LaFeS3 in #160 (at 3 GPa) was studied in DFT (PBE), where its a-axis lattice constant equals 6.433 angstrom, its cell parameter along the c axis equals 7.836 angstrom, its mass per unit volume equals 5.160 g cm⁻³, its mean nearest-neighbour (NN) spacing equals 2.371 angstrom, its distance from iron to the closest atom in its first coordination shell equals 2.196 angstrom and its maximum distance from Fe to its first-shell neighbors equals 2.400 angstrom.
Within DFT (PBEsol), Ag2PbSnTe4 in #82 (-0.8% biaxial strain in the (001) plane) is found to have an a-axis lattice constant of 6.461 angstrom, a cell parameter along the c axis of 13.58 angstrom, a mass per unit volume of 6.164 g cm⁻³, a mean nearest-neighbour (NN) spacing of 2.802 angstrom, a distance from tellurium to the closest atom in its first coordination shell of 2.750 angstrom and a maximum distance from Te to its first-shell neighbors of 3.100 angstrom.
GeTa2C2Sn in #156 (+0.5% biaxial strain in the (0001) plane) was studied in DFT-LDA, where its a-axis lattice constant equals 3.375 angstrom, its cell parameter along the c axis equals 10.02 angstrom, its mass per unit volume equals 9.700 g cm⁻³, its mean nearest-neighbour (NN) spacing equals 2.156 angstrom, its distance from carbon to the closest atom in its first coordination shell equals 2.023 angstrom and its maximum distance from C to its first-shell neighbors equals 2.122 angstrom.
Within r2SCAN meta-GGA, CuAu-I ordered GaInAs2 (at 1.5 GPa) is found to have an a-axis lattice constant of 4.122 angstrom, a cell parameter along the c axis of 5.878 angstrom, a mass per unit volume of 5.561 g cm⁻³, a mean nearest-neighbour (NN) spacing of 2.498 angstrom and an average of the 4 shortest interatomic distances from the As site of 2.533 angstrom.
Hf2VNi7 in P-1 was studied in DFT (PBE), where its a-axis lattice constant equals 6.410 angstrom, its lattice parameter b equals 6.502 angstrom and its cell parameter along the c axis equals 7.423 angstrom.
Within DFT (PBE), Sn2SiGeO8 in #71 (+2% biaxial strain in the (001) plane) is found to have an a-axis lattice constant of 6.189 angstrom, a lattice parameter b of 6.562 angstrom, a cell parameter along the c axis of 6.537 angstrom, a mass per unit volume of 5.831 g cm⁻³, a mean nearest-neighbour (NN) spacing of 1.910 angstrom and a distance from germanium to the closest atom in its first coordination shell of 1.894 angstrom.
Within rVV10, tetragonal FeTe in P4/nmm is found to have an a-axis lattice constant of 3.661 angstrom, a cell parameter along the c axis of 6.666 angstrom, a mass per unit volume of 6.820 g cm⁻³ and a mean nearest-neighbour (NN) spacing of 2.597 angstrom. As measured, it has a = 3.82, c = 6.29 Å (295 K, powder X-ray diffraction) and a density of 6.8 g/cm³.
Within PBE+D3(BJ), NbW3S3Se5 in #6 (+3.6% biaxial strain in the (001) plane) is found to have an a-axis lattice constant of 5.865 angstrom, a lattice parameter b of 3.388 angstrom, a cell parameter along the c axis of 12.33 angstrom, a mass per unit volume of 7.696 g cm⁻³, a mean nearest-neighbour (NN) spacing of 2.485 angstrom and a distance from niobium to the closest atom in its first coordination shell of 2.457 angstrom.
Within DFT (PBE), MoCrB2 in #109 is found to have an a-axis lattice constant of 3.030 angstrom, a cell parameter along the c axis of 16.44 angstrom, a mass per unit volume of 7.462 g cm⁻³ and a mean nearest-neighbour (NN) spacing of 2.031 angstrom.
Within DFT (PBEsol), rutile stannic oxide in #136 (+1.2% biaxial strain in the (110) plane) is found to have an a-axis lattice constant of 4.787 angstrom, a cell parameter along the c axis of 3.251 angstrom, a mass per unit volume of 6.720 g cm⁻³, a mean nearest-neighbour (NN) spacing of 2.075 angstrom, a distance from tin to the closest atom in its first coordination shell of 2.062 angstrom and a maximum distance from Sn to its first-shell neighbors of 2.093 angstrom. Measurements on unstrained SnO2 (P42/mnm) find a density of 6.99 g/cm³. Measurements on unstrained SnO2 (cassiterite, P42/mnm) find a = 4.754 Å.
ScBi2GaO6 in #146 was studied in DFT (PBEsol), where its a-axis lattice constant equals 5.616 angstrom, its cell parameter along the c axis equals 14.02 angstrom, its mass per unit volume equals 8.181 g cm⁻³, its mean nearest-neighbour (NN) spacing equals 2.060 angstrom, its distance from bismuth to the closest atom in its first coordination shell equals 2.313 angstrom and its maximum distance from Bi to its first-shell neighbors equals 2.486 angstrom.
Cd4HgSe5 in #156 (+1.2% biaxial strain in the (0001) plane) was studied in r2SCAN meta-GGA, where its a-axis lattice constant equals 4.404 angstrom, its cell parameter along the c axis equals 35.10 angstrom, its mass per unit volume equals 5.889 g cm⁻³, its mean nearest-neighbour (NN) spacing equals 2.673 angstrom, its distance from selenium to the closest atom in its first coordination shell equals 2.669 angstrom and its maximum distance from Se to its first-shell neighbors equals 2.695 angstrom.
MoAl in #65 was studied in r2SCAN meta-GGA, where its a-axis lattice constant equals 3.279 angstrom, its lattice parameter b equals 4.336 angstrom, its cell parameter along the c axis equals 4.257 angstrom, its mass per unit volume equals 6.746 g cm⁻³, its mean nearest-neighbour (NN) spacing equals 2.687 angstrom and its distance from aluminum to the closest atom in its first coordination shell equals 2.687 angstrom.
Cs2MnSnTe4 in #70 (+3.6% uniaxial strain along [010]) was studied in DFT (PBE), where its a-axis lattice constant equals 6.768 angstrom, its lattice parameter b equals 16.41 angstrom, its cell parameter along the c axis equals 25.91 angstrom, its mass per unit volume equals 4.384 g cm⁻³, its mean nearest-neighbour (NN) spacing equals 3.076 angstrom and its distance from cesium to the closest atom in its first coordination shell equals 3.976 angstrom. Experiment gives Cs2MnSnTe4 (Fddd) a = 6.819, b = 15.063, c = 25.967 Å (diffraction, on the paper's own axes).
HfTiVN3 in P3m1 was studied in DFT (PBE) (remark: doubtful), where its a-axis lattice constant equals 3.075 angstrom, its cell parameter along the c axis equals 7.375 angstrom, its mass per unit volume equals 8.780 g cm⁻³, its mean nearest-neighbour (NN) spacing equals 2.140 angstrom, its distance from vanadium to the closest atom in its first coordination shell equals 2.105 angstrom and its maximum distance from V to its first-shell neighbors equals 2.135 angstrom.
Within DFT (PBEsol), WC-type molybdenum phosphide (+2.4% biaxial strain in the (0001) plane) is found to have an a-axis lattice constant of 3.285 angstrom, a cell parameter along the c axis of 3.128 angstrom, a mass per unit volume of 7.210 g cm⁻³, a mean nearest-neighbour (NN) spacing of 2.458 angstrom, a distance from molybdenum to the closest atom in its first coordination shell of 2.458 angstrom and a maximum distance from Mo to its first-shell neighbors of 2.458 angstrom. As measured, unstrained MoP (P-6m2) has a density of 7.34 g/cm³. As measured, unstrained MoP (WC type, hexagonal, P-6m2) has a = 3.23, c = 3.207 Å.